Computed values

At the r2SCAN level, layered hexagonal AlN (P63/mmc) shows a volume of 9.7 Å³ per atom. Experimentally, AlN (P63mc) has a volume of 10.43 Å³/atom (diffraction).

According to r2SCAN, L12 LuGa₃ has a volume of 18.1 Å³ per atom. Experiment gives it a volume of 18.11 Å³/atom (diffraction).

At the PBE level, Pt₂Pd₂SiGe₃ (Pm) shows a volume of 16.4 Å³ per atom.

According to SevenNet-0 (machine-learned potential), PbCdSe₂ (R3̄m) (under biaxial strain of -1.5% in the (0001) plane) has a volume of 26.3 Å³ per atom.